Simulation summary

Compound  Symmetry  Case  Theory  Remark  Result  experimental value
Mg4TeSe3  R3m  -2% biaxial strain in the (0001) plane  SevenNet-0 (machine-learned potential)  -  E_strain 6.223 meV/atom; average in-plane stress (tensile positive) -1.825 GPa  -
W₃VS₇Se  No. 156  (0001)-plane biaxial strain: -2%  PBE+D3(BJ)  -  mean density of states in a window of roughly ±0.4 eV centred on EF 0.204 states/eV per atom; spin polarization around the Fermi energy -13.98 %; largest single-site spin moment (m_max) 0.516 μ_B; E_strain 12.98 meV/atom; average in-plane stress (tensile positive) -5.949 GPa  -
PbCdS₂  No. 156  -  PBE0@PBE  -  calculated Eg^dir 3.188 eV  -
NaCl-type sodium iodide  -  -  SCAN  -  calculated electronic band gap 4.42 eV  band gap = 5.9 eV (at an uncertain temperature)
TiTaRu₂  No. 123  -  r²SCAN  -  mean density of states in a window of roughly ±0.2 eV centred on EF 0.707 states/eV per atom; ⟨vF⟩ 3.570 10⁵ m/s  -
Mg2STe  P4/mmm  at 4 GPa  r²SCAN  -  relative volume change -5.621 %  -
MgZnO₂  No. 31  -  GGA-PBE  -  lattice parameter a 3.302 Å; cell parameter along the b axis 5.673 Å; lattice constant c 5.243 Å; D_calc 4.115 g cm⁻³; mean nearest-neighbor separation 1.990 Å; shortest Mg–X distance (X in the first shell) 1.985 Å  -
TaW₃S₆Te₂  No. 156  uniaxially strained by +0.75% along [11̄00]  PBE+D3(BJ)  -  lattice parameter a 3.247 Å; lattice constant c 25.26 Å; D_calc 8.543 g cm⁻³; mean nearest-neighbor separation 2.482 Å; shortest S–X distance (X in the first shell) 2.405 Å; longest S bond length in the first coordination shell 2.435 Å  -
Hf₃Zr₂C₂N₃  No. 8  (100)-plane biaxial strain: +1.5%  GGA-PBE  -  longest Zr bond length in the first coordination shell 2.386 Å; out-of-plane strain ε⊥ for the (100) orientation -0.790 %  -
Sr2BiNbO6  I4/m  -  AM05  -  me* 0.57 m_e  -
SrCaO2  P4/mmm  -  MACE-MPA-0 (machine-learned potential)  -  average volume per atom 15.9 Å^3/atom  -
lonsdaleite germanium  -  (0001)-plane biaxial strain: +1.2%  LDA  -  average volume per atom 22.3 Å^3/atom  unstrained Ge (Fd-3m): volume = 22.64 Å³/atom (298 K, diffraction)
Li₂Tl₃VF₉  No. 26  -  PBE+U  -  average volume per atom 16.8 Å^3/atom  -
infinite-layer SrFeO₂  -  moments aligned ferromagnetically  PBE+U  -  mean density of states in a window of roughly ±0.4 eV centred on EF 0.044 states/eV per atom; spin polarization around the Fermi energy 49.57 %; largest single-site spin moment (m_max) 3.635 μ_B  SrFeO2 (P4/mmm): ordered moment = 3.6 μB (for Fe, at 10 K, by neutron diffraction, on a powder)
TaNbAsP  Imm2  +1.5% biaxial strain in the (001) plane, other dimensions held  r²SCAN  -  mean nearest-neighbor separation 2.580 Å; shortest Nb–X distance (X in the first shell) 2.598 Å; longest Nb bond length in the first coordination shell 2.641 Å  -
WC-type chromium monocarbide  No. 187  -3% (0001) biaxial strain, out-of-plane dimension fixed  MACE-MPA-0 (machine-learned potential)  without LO-TO splitting  highest-frequency Γ mode without LO–TO splitting 463 cm^-1  -
Fe₂PtNi₉  No. 123  -  EAM (force field)  -  C44 116.6 GPa; νH 0.323; aggregate compressional wave velocity VP 5.109 km/s; speed of sound (shear waves, polycrystal) 2.613 km/s; Debye temperature ΘD from the average sound velocity 390.0 K  -
CdInAlO4  R3m  -  GGA-PBEsol  -  ΔHf -1.93 eV atom⁻¹  -
trigonal GST-147  -  -  rVV10  without LO-TO splitting  highest-frequency Γ mode without LO–TO splitting 159 cm^-1  -
PbSi7C8  Pm  -  GGA-PBEsol  -  hole effective mass mh* harmonically averaged over directions 0.611 m_e; G_VRH 155.3 GPa; VRH-averaged elastic modulus E 370.8 GPa; νH 0.193; aggregate compressional wave velocity VP 9.374 km/s  -
MgSc2V2Cd  Cmmm  +2.4% biaxial strain in the (001) plane  GGA-PBE  -  average volume per atom 19.8 Å^3/atom  -
IrCuAl  No. 216  -  PET-OMat-S (machine-learned potential)  without LO-TO splitting  highest-frequency Γ mode without LO–TO splitting 270 cm^-1  -
chalcopyrite copper gallium diselenide  No. 122  (001)-plane biaxial strain: -1.2%  GGA-PBEsol  -  E_strain 1.721 meV/atom; average in-plane stress (tensile positive) -1.036 GPa  -
zinc-blende SiGe  F-43m  -  PW91  doubtful: it includes the strain energy of another functional's geometry  total-energy difference E − E_P3m1 4.80 meV/atom  -
HfSn₃O₈  No. 65  -  GW (G₀W₀@PBE)  -  calculated Eg^dir 2.073 eV  -
Hg₅STe₄  No. 160  -  Stillinger-Weber (force field)  -  wavenumber of the lowest-lying optical phonon at the Brillouin zone centre (negative if imaginary) 22.14 cm^-1  -
zirconium titanate  No. 12  -  PET-MAD-S 1.6+D3(BJ) (machine-learned potential)  -  average volume per atom 12.7 Å^3/atom  -
LuYOsMg  No. 216  -  PET-MAD-S 1.6 (machine-learned potential)  -  aggregate compressional wave velocity VP 3.627 km/s; speed of sound (shear waves, polycrystal) 1.765 km/s; Debye temperature ΘD from the average sound velocity 212.9 K  -
WMoRu₆  No. 187  +2% (0001) biaxial strain, out-of-plane dimension fixed  GGA-PBEsol  -  mean density of states in a window of roughly ±0.2 eV centred on EF 1.065 states/eV per atom; E_strain 24.89 meV/atom; average in-plane stress (tensile positive) 13.96 GPa  -
Al₂TaNbSe₈  No. 12  at the lattice parameters of V₂TaNbSe₈  revPBE  -  calculated electronic band gap 0.00 eV  -
β-gallium(III) selenide  No. 9  (001)-plane biaxial strain: -0.75%  HSE06@PBE  -  calculated electronic band gap 1.98 eV  unstrained Ga2Se3 (β, Cc): band gap = 1.98 eV (300 K, indirect, optical absorption)
Cd₅PbS₅Se  No. 156  0.5 GPa  r²SCAN+rVV10  -  hole effective mass mh* harmonically averaged over directions 0.444 m_e  -